First-principles data

With DFT (PBEsol), we obtain for Al$_{2}$NP in R3m, No. 160 a shear modulus (Hill average) of 53.36 GPa, a Young's modulus (Hill average) of 138.4 GPa, an elastic constant C11 of 181.2 GPa, an elastic constant C12 of 66.25 GPa, an elastic constant C13 of 68.83 GPa and an elastic constant C33 of 270.0 GPa.
Calculations on YHfCu$_{2}$Si$_{4}$ in P4mm, No. 99 with DFT (PBEsol) yield a volume of 16.1 Å³ per atom.
Calculations on HfC in P6$_{3}$mc, No. 186 with DFT (PBE) yield a calculated band gap of 0.80 eV.
Calculations on SrMg in Pm-3m with PBE+D3(BJ) yield a volume of 34.9 Å³ per atom.
With rev-vdW-DF2, we obtain for AsTe in Fm$\bar{3}$m, No. 225 a calculated band gap of 0.00 eV.
With mBJ, we obtain for BaNCTeCl in P2$_{1}$/m, No. 11 a mean electron effective mass of 1.91 electron masses.
Calculations on NbZrSi$_{4}$ in F222, No. 22 (at 2.5 GPa) with r²SCAN+rVV10 yield a density of states within about 0.2 eV of the Fermi level of 0.208 states/eV per atom.
With DFT (PBEsol), we obtain for TaPtAl$_{2}$ in Pmc2$_{1}$, No. 26 (+2% uniaxial strain along [001]) a volume of 15.7 Å³ per atom.
With GW (G0W0@LDA), we obtain for Mg3P2 in P-3m1 a calculated band gap of 1.95 eV. When Mg3P2 (Ia-3) is measured, the band gap is 1.6 eV (approximate value).
With PET-MAD-S 1.6 (machine-learned potential), we obtain for Zr$_{5}$C$_{2}$N$_{3}$ in R$\bar{3}$m, No. 166 a volume of 12.5 Å³ per atom.
With DFT (PBE), we obtain for cubic ScF$_{3}$ a Poisson's ratio (Hill average) of 0.301, a longitudinal speed of sound in a polycrystal of 7.562 km/s, a transverse speed of sound in a polycrystal of 4.031 km/s and an elastic Debye temperature of 524.0 K.
Calculations on AlInGa6P2As6 in Cm (+1.5% shear strain between [100] and [010]) with PBE+D3 yield a calculated band gap of 0.65 eV.
With HSE06 hybrid DFT, we obtain for SnGeC$_{14}$ in P$\bar{4}$m2, No. 115 (+1% biaxial strain in the (001) plane) a calculated band gap of 2.68 eV.
Calculations on body-centered cubic Ir with DFT-LDA yield a volume of 14.3 Å³ per atom. Measurements on Ir (Fm-3m) find a volume of 14.15 Å³/atom (diffraction).
With DFT (PBE), we obtain for elpasolite Cs2LiLaCl6 in Fm-3m (at 4 GPa) (remark: without LO-TO splitting) a highest zone-center phonon frequency of 310 cm⁻¹.
With PET-OMat-S (machine-learned potential), we obtain for Ni$_{2}$BiBr in P$\bar{4}$m2, No. 115 a lowest optical phonon at the zone centre (negative if imaginary) of 60.25 cm⁻¹.